Simulation summary

Within MACE-MPA-0 (machine-learned potential), K1 O6 Sc1 Zr2 (Amm2) (remark: without LO-TO splitting) is found to have a highest zone-center phonon of 772 cm⁻¹.

Cu2 Mg1 Mn3 O8 (R-3m) was studied in PET-OMat-S (machine-learned potential) (remark: without LO-TO splitting), where its highest zone-center phonon equals 570 cm⁻¹.

rock-salt ScSe (Fm-3m) was studied in MACE-MPA-0 (machine-learned potential) (remark: without LO-TO splitting), where its highest zone-center phonon equals 193 cm⁻¹.

MoAl3 (I4/mmm) was studied in DFT (r2SCAN) (remark: without LO-TO splitting), where its highest zone-center phonon equals 388 cm⁻¹.

When O4 Ti1 Zr1 (zirconium titanate, Zr/Ti disordered, Pbcn) is measured, the highest zone-centre phonon is 790 cm⁻¹ (powder, Raman spectroscopy). O4 Ti1 Zr1 (I-4m2) was studied in DFT-PBE (remark: without LO-TO splitting), where its highest zone-center phonon equals 635 cm⁻¹.

Within DFT (LDA), a sheet of Bi2Se3 (+3% biaxial strain in its plane) (remark: without LO-TO splitting) is found to have a highest zone-center phonon of 172 cm⁻¹.

Within DFT-PBEsol, cubic RbMgF3 (remark: without LO-TO splitting) is found to have a highest zone-center phonon of 401 cm⁻¹.

As measured, Sr2ZnWO6 (P21/c) at ambient pressure has a highest zone-centre phonon of 855 cm⁻¹ (powder, Raman). Within PET-OMat-S (machine-learned potential), Sr2ZnWO6 (Fm-3m) (at 4 GPa) (remark: without LO-TO splitting) is found to have a highest zone-center phonon of 856 cm⁻¹.

As measured, WSi2 (I4/mmm) has a highest zone-centre phonon of 450 cm⁻¹ (film, Raman scattering). tetragonal WSi2 (I4/mmm) (-1% equibiaxial strain in (001)) was studied in DFT-PBEsol (remark: without LO-TO splitting), where its highest zone-center phonon equals 442 cm⁻¹.

Within DFT-PBEsol, Al1 O3 Sc1 (C2/m) (-0.8% equibiaxial strain in (001)) (remark: without LO-TO splitting) is found to have a highest zone-center phonon of 775 cm⁻¹.

Experimentally, unstrained Ge3N4 (Fd-3m) has a highest zone-centre phonon of 854 cm⁻¹ (polycrystal, Raman). Within DFT-PBE, β-Ge3N4 (P63/m) (+1% equibiaxial strain in (0001)) (remark: without LO-TO splitting) is found to have a highest zone-center phonon of 850 cm⁻¹.

Within MACE-MPA-0 (machine-learned potential), Al1 As2 Ga2 N2 Sb1 (P3m1) (remark: without LO-TO splitting) is found to have a highest zone-center phonon of 603 cm⁻¹.

Within revPBE, TaTiN2 (P4/mmm) (+2.4% biaxial strain in the (001) plane) (remark: without LO-TO splitting) is found to have a highest zone-center phonon of 527 cm⁻¹.

Within PET-OMAD-S+D3(BJ) (machine-learned potential), Hg3 Mg1 Se8 Sn2 (C2) (remark: without LO-TO splitting) is found to have a highest zone-center phonon of 303 cm⁻¹.

Within PBEsol+D3, Al2 N1 P1 (Cm) (remark: without LO-TO splitting) is found to have a highest zone-center phonon of 643 cm⁻¹.

Within PET-OMat-S (machine-learned potential), Si8 Ti3 W1 (Amm2) (remark: without LO-TO splitting) is found to have a highest zone-center phonon of 438 cm⁻¹.